First-principles data

| Formula | Symmetry | System | Theory | Remark | Result | experiment |
|---|---|---|---|---|---|---|
| Fr3As | P63/mmc | - | PET-MAD-S 1.6 (machine-learned potential) | without LO-TO splitting | highest phonon wavenumber at q = 0 (without LO–TO splitting) 100 1/cm | - |
| Cs<sub>2</sub>IrFCl<sub>5</sub> | I4mm | (100) facet, slab thickness = 3.6 Å | hybrid DFT (HSE06) | - | calculated bandgap 1.67 eV | - |
| Rh3Ni | Pm-3m | Pt substituting for Ni, 1 in 8 | GAM | doubtful | net μ<sub>spin</sub> per cell 21.3 μ_B | - |
| YZr<sub>11</sub> | P6/mmm | neutral vacant Zr site (Va<sub>Zr</sub>) (next to 12 Zr), 36-atom host supercell | DFT (PBEsol) | - | average DOS within approximately ±0.4 eV of the Fermi level 1.275 states/eV per atom | - |
| Ca<sub>2</sub>PtAu | P2<sub>1</sub>/m | - | DFT (r2SCAN) | - | shortest interatomic distance 2.815 Å | - |
| L12 VCo<sub>3</sub> | - | Zn atom occupying a vanadium lattice site (Zn<sub>V</sub>), substituted fraction x = 1/8 | hybrid DFT (HSE06) | - | energy of substitution 1.24 eV | - |
| Co<sub>5</sub>Pd<sub>4</sub>Ni<sub>3</sub> | Cm | neutral vacant Co site (Va<sub>Co</sub>) (next to 4 Co, 3 Ni and 4 Pd), 36-atom host supercell | DFT (PBEsol) | - | average DOS within approximately ±0.4 eV of the Fermi level 1.162 states/eV per atom; spin polarization around the Fermi energy -67.50 %; net μ<sub>spin</sub> per cell 35.57 μ_B; maximum local spin moment 1.950 μ_B | - |
| Nb<sub>2</sub>TiVO<sub>8</sub> | Cmmm | (010) facet, slab thickness = 10.0 Å | DFT (PBEsol) | doubtful: the cells may differ in a second way, such as a distortion that only some of them made, so their differences needn't come from the stated change | workfunction 4.72 eV | - |
| Ba<sub>2</sub>ZnSn | P2<sub>1</sub>/m | Ge atom occupying a Sn lattice site (Ge<sub>Sn</sub>), substituted fraction x = 1/8 | DFT (r2SCAN) | - | length of lattice vector a 7.046 Å; unit cell dimension b 4.799 Å; lattice parameter c 9.475 Å; mean distance between the dopant and its 2 nearest neighbours 2.777 Å; change in cell volume per atom -1.137 % | - |
| MgHgI2 | R-3m | (11-20) surface, 12.3 Å film | optPBE-vdW | - | ionization energy 5.16 eV | - |
| CaYAuAg | F-43m | - | rMS-RPBEl | - | average DOS within approximately ±0.2 eV of the Fermi level 0.667 states/eV per atom; mean magnitude of the group velocity on the Fermi surface 6.008 10⁵ m/s | - |
| Ga<sub>3</sub>S<sub>4</sub> | I4<sub>1</sub>/amd | - | DFT (PBEsol) | - | average DOS within approximately ±0.4 eV of the Fermi level 0.263 states/eV per atom | - |
| Ag<sub>2</sub>SnSe<sub>3</sub> | Fdd2 | - | N12-SX | - | calculated bandgap 0.22 eV | Ag2SnSe3 (phase not stated): band gap = 0.81 eV (293 K, photoelectric measurements) |
| Sn<sub>2</sub>BN | P2<sub>1</sub>/m | - | DFT (PBEsol) | - | volume per atom 15.7 A^3/atom | - |
| ScPt6Zn | P4/mmm | Cd substituting for Zn, 1 in 4 | hybrid DFT (HSE06) | - | energy of substitution 0.73 eV | - |
| MgLa2NbO6 | R-3 | (11-20) surface, 11.4 Å film | r²SCAN+rVV10 | - | CBM depth below vacuum 2.93 eV | - |
| Ti<sub>4</sub>TaMo<sub>3</sub>C<sub>6</sub> | P1 | - | DFT (r2SCAN) | - | ΔH<sub>f</sub> -0.66 eV/atom | - |
| ScZrPSe | R3m | (11-20) facet, slab thickness = 9.2 Å | HISS | - | workfunction 3.37 eV | - |
| Sc2Al3SiGe | Cm | - | DFT (r2SCAN) | - | K<sub>0</sub> 98 GPa | - |
| CrPt5 | P4/mmm | - | DFT (PBEsol) | - | transverse wave speed c<sub>T</sub> in a polycrystalline solid 2.240 km s⁻¹; Debye temperature derived from elastic moduli 308.0 K | - |
| LaCeNi<sub>2</sub>Bi<sub>2</sub> | P-4m2 | - | PET-OMat-S (machine-learned potential) | - | ΔH<sub>mix</sub> relative to LaNiBi (F-43m) and CeNiBi (F-43m) -7.206 meV/atom | - |
| Fe<sub>3</sub>Co<sub>2</sub>Ni | P3m1 | (11-20) facet, slab thickness = 3.7 Å | HISS | not the ground state | magnetization M 2.33 μB per atom | - |
| Zr<sub>7</sub>TaHg<sub>8</sub> | C2/m | distant dopant pair | hybrid DFT (HSE06) | - | average DOS within approximately ±0.4 eV of the Fermi level 0.714 states/eV per atom | - |
| CaCu<sub>4</sub>In<sub>8</sub> | C2/m | neutral Cu-on-In antisite defect (Cu<sub>In</sub>) (10-fold site), 26-site supercell, all Δμ = 0 relative to the elemental phases | SOGGA | doubtful: it includes the strain energy of another functional's geometry | ΔE<sub>f</sub> -0.17 eV | - |
| chalcopyrite silver aluminum sulfide | - | Fe atom occupying an Al lattice site (Fe<sub>Al</sub>), Fe doping level: 25% | hybrid DFT (HSE06) | - | calculated maximum gap around the Fermi energy 1.889 eV; calculated energy gap between occupied and unoccupied states 1.889 eV; net μ<sub>spin</sub> per cell 5 μ_B; maximum local spin moment 3.904 μ_B | undoped AgAlS2 (chalcopyrite, I-42d): band gap = 3.13 eV |
| IrRhCo<sub>2</sub> | I-4m2 | (100) facet, slab thickness = 3.6 Å | DFT (PBEsol) | - | γ<sub>surf</sub> 2.89 J m⁻² | - |
| Pb8S7Se | Cmmm | I substituting for S (site 2 of 3), 1 in 14 | optB88-vdW | doubtful: it includes the strain energy of another functional's geometry | energy of substitution 0.73 eV | - |
| SrCa3Au2P2 | Cm | - | DFT (r2SCAN) | - | ΔH<sub>f</sub> -1.01 eV/atom | - |
| KRbAg<sub>2</sub>O<sub>4</sub> | Amm2 | - | AM05 | - | calculated bandgap 0.89 eV | - |
| Y<sub>8</sub>PSe<sub>4</sub>S<sub>3</sub> | R-3m | - | DFT (PBEsol) | - | average DOS within approximately ±0.4 eV of the Fermi level 0.382 states/eV per atom | - |
| wolframite-type magnesium molybdate | - | - | optPBE-vdW | - | calculated maximum gap around the Fermi energy 2.701 eV; calculated energy gap between occupied and unoccupied states 2.701 eV | MgMoO4 (C2/m): optical gap = 4.97 eV (the energy at which the edge's Urbach tails converge, from 100 to 500 K, by optical absorption, on a single crystal) |
| Zr<sub>4</sub>VIrGa<sub>2</sub> | I4/mmm | - | SevenNet-0 (machine-learned potential) | - | ΔH<sub>f</sub> -0.50 eV/atom | - |